{"compound": "GaAlBaO3Br2", "space_group": "P-62c", "method": "DFT-PBEsol", "calculated electronic band gap [eV]": 2.67}
{"compound": "HFeO2", "space_group": "Cmcm", "system": "input structure in space group C2/m", "method": "DFT-PBE", "mean density of states in a window of roughly ±0.2 eV centred on E_F [states/eV per atom]": 0.527, "DOS spin polarization near E_F [%]": -46.32, "largest single-site spin moment (m_max) [μ_B]": 3.697, "measured": "HFeO2 (α (goethite), Pnma): ordered moment = 4 μB (for Fe)"}
{"compound": "ReMo2NbS8", "space_group": "P3m1", "method": "PBE+D3(BJ)", "ρ_calc [g/cm^3]": 5.769, "mean nearest-neighbour distance [Å]": 2.412, "unit-cell edge length a [Å]": 3.197, "lattice parameter c [Å]": 23.66, "average distance from the Nb site to its 6 nearest neighbors [Å]": 2.442}
{"compound": "TiZrPb2O6", "space_group": "P4mm", "method": "DFT-PBEsol", "calculated electronic band gap [eV]": 1.68}
{"compound": "Cu2H2OS", "space_group": "Pm", "system": "uniaxially strained by -0.8% along [010]", "method": "PET-OMat-S+D3(BJ) (machine-learned potential)", "remark": "doubtful: it relaxed to a cell whose proportions differ from the given one's by over 8%", "mean atomic volume [Å³ per atom]": 10.7}
{"compound": "NiCo2Fe3", "space_group": "P4/mmm", "system": "under +3.6% shear between [100] and [001]", "method": "DFT-r2SCAN", "mean density of states in a window of roughly ±0.2 eV centred on E_F [states/eV per atom]": 0.826, "DOS spin polarization near E_F [%]": -66.98, "largest single-site spin moment (m_max) [μ_B]": 3.055, "elastic strain energy [meV per atom]": 5.969, "shearing stress [GPa]": 4.624}
{"compound": "AlAuAsI", "space_group": "R3m", "method": "PBEsol+D3(BJ)", "E_f [eV per atom]": -0.22}
{"compound": "cubic CdS", "space_group": "F-43m", "method": "PET-OMat-S (machine-learned potential)", "mean atomic volume [Å³ per atom]": 26.1, "measured": "volume = 24.81 Å³/atom (diffraction)"}
{"compound": "MnInO3", "space_group": "P63/mmc", "system": "(0001) in-plane biaxial strain of -2.4%", "method": "DFT-PBE", "remark": "not the ground state", "mean density of states in a window of roughly ±0.2 eV centred on E_F [states/eV per atom]": 0.152, "DOS spin polarization near E_F [%]": -25.74, "largest single-site spin moment (m_max) [μ_B]": 3.144, "measured": "unstrained MnInO3 (hexagonal manganite, P63cm): ordered moment = 3.25 μB (for Mn, 1.5 K, neutron powder diffraction)"}
{"compound": "Al2AuInP4", "space_group": "Pmm2", "system": "uniaxially strained by -2.4% along [010]", "method": "DFT-r2SCAN", "mean density of states in a window of roughly ±0.2 eV centred on E_F [states/eV per atom]": 0.285}
{"compound": "InGaScAlO6", "space_group": "Cm", "method": "BLYP", "directional harmonic mean hole mass ⟨1/m_h*⟩⁻¹ [m₀]": 2.857}
{"compound": "Bi4PO4I", "space_group": "C2/m", "system": "+1.5% (001) biaxial strain, out-of-plane dimension fixed", "method": "DFT-PBEsol", "elastic strain energy [meV per atom]": 4.072, "mean biaxial stress (tension positive) [GPa]": 2.440}
{"compound": "KCs2AsI6", "space_group": "Fm-3m", "method": "DFT-r2SCAN", "conduction-band effective mass [m₀]": 0.41}
{"compound": "NbN", "space_group": "I41md", "method": "DFT (LDA)", "C33 [GPa]": 679.4, "C44 [GPa]": 235.8, "Poisson's ratio (Voigt–Reuss–Hill average)": 0.207, "polycrystalline longitudinal sound velocity [km/s]": 9.090, "isotropic aggregate V_S [km/s]": 5.527, "Debye temperature from elastic constants [K]": 830.5, "measured": "NbN (hexagonal epsilon-NbN, P63/mmc): Poisson's ratio = 0.272 (ceramic, 300 K, ultrasonic interferometry), longitudinal speed of sound = 8.77 km/s (ceramic, 300 K, ultrasonic interferometry), transverse speed of sound = 4.91 km/s (ceramic, 300 K, ultrasonic interferometry), Debye temperature = 738 K (ceramic, 300 K, from elastic constants, ultrasonic interferometry)"}
{"compound": "AlGa5As6", "space_group": "Pm", "method": "PET-OMat-S (machine-learned potential)", "incompressibility [GPa]": 61}
{"compound": "TaSn2S5Se", "space_group": "P3m1", "method": "DFT (LDA)", "mean density of states in a window of roughly ±0.2 eV centred on E_F [states/eV per atom]": 0.256}
{"compound": "GeSiO4", "space_group": "Cmmm", "system": "uniaxially strained by +2% along [010]", "method": "optB88-vdW", "remark": "without LO-TO splitting", "maximum zone-center phonon frequency (no LO-TO splitting) [cm⁻¹]": 831}
{"compound": "Al2Ni2CoTi", "space_group": "P3m1", "system": "(0001) in-plane biaxial strain of +1%", "method": "DFT-PBEsol", "calculated electronic band gap [eV]": 0.00}
{"compound": "IrRuGeSi", "space_group": "P4mm", "method": "DFT-PBEsol", "unit-cell edge length a [Å]": 2.898, "lattice parameter c [Å]": 6.366, "ρ_calc [g/cm^3]": 12.23, "mean nearest-neighbour distance [Å]": 2.536}
{"compound": "TiHfSi4", "space_group": "F222", "method": "DFT-PBE", "unit-cell edge length a [Å]": 4.941, "b [Å]": 8.471, "lattice parameter c [Å]": 8.752, "ρ_calc [g/cm^3]": 6.142, "mean nearest-neighbour distance [Å]": 2.594}
{"compound": "Mn2Sc2N3Cl3", "space_group": "P-6m2", "method": "DFT-PBE", "total magnetic moment per atom [Bohr magnetons per atom]": 0.69}
{"compound": "hcp Ag", "space_group": "P63/mmc", "system": "(0001) in-plane biaxial strain of -1.5%", "method": "DFT-PBE", "mean atomic volume [Å³ per atom]": 17.6, "measured": "unstrained Ag (P63/mmc): volume = 17.81 Å³/atom (diffraction)"}
{"compound": "Bi2SnTe4", "system": "free-standing 2D crystal", "method": "vdW-DF-C09", "calculated electronic band gap [eV]": 0.87}
{"compound": "AlSr2SbO6", "space_group": "Fm-3m", "system": "under an applied pressure of 5 GPa", "method": "PET-OMAD-S (machine-learned potential)", "mean atomic volume [Å³ per atom]": 11.4}
{"compound": "GaInNSb", "space_group": "Pmn21", "method": "DFT-PBEsol", "E_f [eV per atom]": -0.10}
{"compound": "CSiO4", "space_group": "F-43m", "method": "DFT-r2SCAN", "calculated smallest direct gap [eV]": 6.313}
{"compound": "NiCo", "space_group": "R-3m", "method": "MEAM (force field)", "ΔE relative to P2/m [meV per atom]": -6.34}
{"compound": "Zn5SSe3Te", "space_group": "Imm2", "system": "(001) in-plane biaxial strain of -0.8%", "method": "DFT-PBE", "remark": "doubtful", "static dielectric constant κ": 10.9}
{"compound": "CoCe2O4", "space_group": "I4/mmm", "method": "DFT-PBE", "mean density of states in a window of roughly ±0.2 eV centred on E_F [states/eV per atom]": 1.143, "DOS spin polarization near E_F [%]": 79.50, "largest single-site spin moment (m_max) [μ_B]": 1.300}
{"compound": "NbTaAs2", "space_group": "R-3m", "method": "DFT-r2SCAN", "E_f [eV per atom]": -0.19}
{"compound": "BeZn2Se3", "space_group": "Immm", "method": "DFT-PBE", "remark": "doubtful: it includes the strain energy of another functional's geometry", "E_f [eV per atom]": -0.31}
{"compound": "Sn2SiGe3", "space_group": "P3m1", "system": "+1.5% biaxial strain in the (0001) plane", "method": "DFT-PBEsol", "mean atomic volume [Å³ per atom]": 26.7}